When altaite (lead monotelluride) (at 3 GPa) is calculated with DFT-PBEsol, the shear modulus (Hill average) is 31.06 GPa, the Young's modulus (Hill average) is 79.11 GPa, the elastic constant C11 is 163.1 GPa, the elastic constant C12 is 5.81 GPa and the elastic constant C44 is 14.73 GPa. In the lab, PbTe (Fm-3m) at ambient pressure shows a Young's modulus of 58 GPa, a C12 of 7.7 GPa (single crystal, 298 K, adiabatic) and a C44 of 13.43 GPa (single crystal, 303.2 K). In the lab, PbTe (altaite, Fm-3m) at ambient pressure shows a C11 of 107.2 GPa (298 K). In the lab, PbTe (rock salt, Fm-3m) at ambient pressure shows a shear modulus of 21.1 GPa (ultrasonic sound velocity).

We ran PET-OMAD-S (machine-learned potential) on AlBAs2 in P-4m2 and found that its shear modulus (Hill average) is 52.26 GPa, its Young's modulus (Hill average) is 131.5 GPa, its elastic constant C11 is 165.3 GPa, its elastic constant C12 is 34.56 GPa, its elastic constant C13 is 63.06 GPa and its elastic constant C33 is 168.3 GPa.

When YGaN2 in P3m1 (-1% biaxial strain in the (0001) plane) is calculated with DFT-PBEsol, the shear modulus (Hill average) is 35.98 GPa, the Young's modulus (Hill average) is 99.10 GPa, the elastic constant C11 is 195.6 GPa, the elastic constant C12 is 93.26 GPa and the elastic constant C13 is 108.5 GPa.

When delafossite copper aluminum dioxide in R-3m, #166 (at 2 GPa) is calculated with PET-OMAD-S (machine-learned potential), the shear modulus (Hill average) is 77.17 GPa, the Young's modulus (Hill average) is 203.7 GPa, the elastic constant C11 is 306.5 GPa, the elastic constant C12 is 86.18 GPa, the elastic constant C13 is 99.27 GPa and the elastic constant C33 is 590.5 GPa.

We ran SevenNet-l3i5 (machine-learned potential) on HfTiCN in P3m1, #156 and found that its shear modulus (Hill average) is 124.4 GPa, its Young's modulus (Hill average) is 319.7 GPa, its elastic constant C11 is 437.5 GPa, its elastic constant C12 is 156.2 GPa, its elastic constant C13 is 136.0 GPa and its elastic constant C33 is 498.3 GPa.

We ran DFT (LDA) on fluorite-type SrCl2 in Fm-3m (at 1.5 GPa) and found that its shear modulus (Hill average) is 17.74 GPa, its Young's modulus (Hill average) is 47.69 GPa, its elastic constant C11 is 90.68 GPa, its elastic constant C12 is 30.97 GPa and its elastic constant C44 is 12.35 GPa. As measured, SrCl2 (Fm-3m) at ambient pressure has a C11 of 70.2 GPa (195 K, ultrasonic pulse echo) and a C12 of 16.4 GPa (195 K, ultrasonic pulse echo). As measured, SrCl2 (fluorite, Fm-3m) at ambient pressure has a shear modulus of 14.69 GPa (300 K, Hill average from single-crystal constants, resonance) and a C44 of 9.45 GPa (single crystal, 300 K, ultrasonic).

When CuAl in P63/mmc, #194 is calculated with PET-OMat-S (machine-learned potential), the shear modulus (Hill average) is 37.13 GPa, the Young's modulus (Hill average) is 99.98 GPa, the elastic constant C11 is 153.7 GPa, the elastic constant C12 is 105.9 GPa, the elastic constant C13 is 56.38 GPa and the elastic constant C33 is 232.7 GPa. As measured, CuAl (body-centred orthorhombic) has a Young's modulus of 138 GPa.

When MoNiAl2 in Fm-3m, #225 is calculated with PET-OMAD-S (machine-learned potential), the shear modulus (Hill average) is 49.33 GPa, the Young's modulus (Hill average) is 134.2 GPa, the elastic constant C11 is 204.4 GPa, the elastic constant C12 is 138.9 GPa, the elastic constant C44 is 64.92 GPa and the Poisson's ratio (Hill average) is 0.361.